Calculated properties

## W
DFT-HSE06 results
Hill-averaged Poisson ratio: 0.280
longitudinal sound speed in the polycrystalline material: 5.389 km/s
shear sound speed (polycrystalline): 2.981 km/s
Debye characteristic temperature from elastic data: 393.9 K
measured: Poisson's ratio 0.279 (300 K), longitudinal speed of sound 5.18 km/s (ultrasonic), transverse speed of sound 2.86 km/s (298 K), Debye temperature 400 K (calorimetric, low-temperature limit)

## HfCu3 (space group No. 221)
PET-OMat-S (machine-learned potential) results
Hill-averaged Poisson ratio: 0.402
longitudinal sound speed in the polycrystalline material: 3.856 km/s
shear sound speed (polycrystalline): 1.564 km/s
Debye characteristic temperature from elastic data: 215.0 K